First-principles data

In<sub>2</sub>SeS (P6<sub>3</sub>mc), two-dimensional (2D) nanosheet, 1-layer-thick film; PBEsol+D3(BJ) (remark: doubtful); ionization potential: 6.31 eV
SnGeSeTe (Pmc2<sub>1</sub>), two-dimensional (2D) nanosheet, thickness of 2 layers; rev-vdW-DF2 (remark: doubtful); electron affinity: 3.68 eV
VTa<sub>5</sub>C<sub>6</sub> (P-3m1), tungsten replacing tantalum (site 3 of 3), 20% W doping; r²SCAN; density of states within about 0.4 eV of the Fermi energy: 0.384 states/eV per atom
CuAl (11-20) (R-3m), 8.2 Å thick; PET-OMat-S (machine-learned potential); surface energy per unit area: 1.24 J/m²
TiGeSi (F222), neutral titanium-site vacancy (next to 4 Ge and 6 Si), 36-atom host supercell, chemical potentials taken from the elemental phases; PET-MAD-S 1.6 (machine-learned potential); formation energy E<sub>f</sub>: 3.53 eV
gold, neutral oxygen in an interstitial position, 27-atom host supercell, chemical potentials taken from the elemental phases; GGA-PBE (remark: doubtful: it includes the strain energy of another functional's geometry); formation energy E<sub>f</sub>: 3.08 eV
Ru<sub>2</sub>LuSi<sub>2</sub> (I4/mmm), neutral ruthenium-on-lutetium antisite, 25 atoms per supercell; GGA-PBE; average displacement of first-nearest-neighbor atoms away from the defect site: -0.006 Å; maximum atomic displacement in the host lattice: 0.078 Å
Ge<sub>2</sub>SiC (11-20) (P3m1), 5.4 Å thick; PBE+D3(BJ); workfunction: 4.97 eV
PdPtTe<sub>4</sub> (P2<sub>1</sub>/c), neutral palladium-site vacancy, 24-atom host supercell, chemical potentials taken from the elemental phases; GGA-PBE (remark: doubtful: it includes the strain energy of another functional's geometry); formation energy E<sub>f</sub>: 0.41 eV
vacancy-ordered double perovskite Cs2PtCl6 (Fm-3m); GGA-PBEsol; formation energy per atom: -1.34 eV atom⁻¹
stannite-type copper zinc germanium selenide; GGA-PBEsol; a-axis length: 5.569 Å; unit cell dimension c: 11.07 Å; vs experiment: a = 5.606 Å (reported as stannite, Cu/Zn disorder likely, X-ray diffraction)
zinc oxide (10-10), 8.5 Å thick; PBE+D3; ionization potential: 5.83 eV; vs experiment: ionisation energy = 7.82 eV ((10-10) face)
HfPbS<sub>3</sub> (010) (Pnma), 3.8 Å thick; GGA-PBE; mean nearest-neighbor separation: 2.450 Å; separation of the film's two opposite outermost atomic planes: 2.947 Å; minimum nearest-neighbour distance: 2.364 Å
Hg4CdSeTe4 (R3m), (11-20) surface, 9.1 Å film; PBE+D3(BJ); ionization potential: 4.97 eV
hafnium(IV) nitride (Fd-3m); GGA-PBE; volume per atom: 13.4 Å³/atom; vs experiment: Hf3N4 (I-43d): volume = 10.75 Å³/atom (diffraction)
wurtzite CdS (P63mc); r2SCAN+rVV10; calculated energy gap: 1.62 eV; vs experiment: band gap = 2.42 eV (wurtzite, at Γ)
ZrHfSeS<sub>2</sub>O<sub>3</sub>, two-dimensional (2D) nanosheet; DFT-LDA; formation energy per atom: -1.98 eV atom⁻¹
Cu<sub>7</sub>AgO<sub>4</sub> (C2/m), neutral silver-on-copper antisite (site 4 of 4), 36 atoms per supercell; GGA-PBEsol; average displacement of first-nearest-neighbor atoms away from the defect site: 0.232 Å; maximum atomic displacement in the host lattice: 0.233 Å
Al<sub>4</sub>Ni<sub>3</sub> (001) (C2/m), 4.6 Å thick; GGA-PBE; workfunction: 4.39 eV
CuAu-ordered GaAlN<sub>2</sub>; HSE06@PBE; calculated energy gap: 4.17 eV
Al<sub>2</sub>PAs (Pmn2<sub>1</sub>); GGA-PBEsol; a-axis length: 3.940 Å; b: 7.881 Å; unit cell dimension c: 5.566 Å
Zr4GeSb7 (Pm), neutral Sb vacancy (site 2 of 7), 24-atom cell; r²SCAN; density of states within about 0.4 eV of the Fermi energy: 0.346 states/eV per atom
GeHfO<sub>4</sub> (Cmmm); GGA-PBE; volume per atom: 11.2 Å³/atom; vs experiment: GeHfO4 (I41/a): volume = 10.34 Å³/atom (diffraction)
GeSi<sub>9</sub> (I-4), antimony replacing silicon (site 1 of 3), 1 of 27 replaced; PET-OMat-S (machine-learned potential); substitutional energy: 0.94 eV
Sn<sub>2</sub>Pt<sub>3</sub>PdTi<sub>4</sub>Si<sub>2</sub> (Cmm2); rVV10; effective mass of electrons: 0.66 m_0
CuPd<sub>2</sub>Li (Fm-3m), iron replacing palladium, 1 of 16 replaced; r2SCAN+rVV10 (remark: doubtful: it includes the strain energy of another functional's geometry); substitutional energy: 0.96 eV
W<sub>3</sub>NbS<sub>7</sub>Se (Pm); optB88-vdW; density of states within about 0.4 eV of the Fermi energy: 0.237 states/eV per atom
Ga<sub>2</sub>SeS (P-3m1), neutral gallium-on-selenium antisite (site 1 of 2), 48-atom host supercell, chemical potentials taken from the elemental phases; PET-OMat-S+D3(BJ) (machine-learned potential); formation energy E<sub>f</sub>: 2.96 eV
Hf2SSeTe2 (Cm), sheet, 2 layers; PBE+D3(BJ); cleaving energy: 0.45 J/m²
Ti<sub>2</sub>ZrN<sub>3</sub> (10-10) (P-3m1), 10.6 Å thick; GGA-PBE (remark: doubtful: it includes the strain energy of another functional's geometry); surface energy per unit area: 2.57 J/m²
PbCsBr<sub>2</sub>Cl (P4/mmm); r²SCAN; calculated density: 4.430 g/cm^3; mean nearest-neighbor separation: 3.144 Å; a-axis length: 5.955 Å; unit cell dimension c: 5.659 Å; mean interatomic distance between bromine and its 2 nearest neighbouring atoms: 2.978 Å; mean interatomic distance between chlorine and its 2 nearest neighbouring atoms: 2.829 Å
molybdenum (110), 6.7 Å thick; LDA (VWN); density of states within about 0.2 eV of the Fermi energy: 1.031 states/eV per atom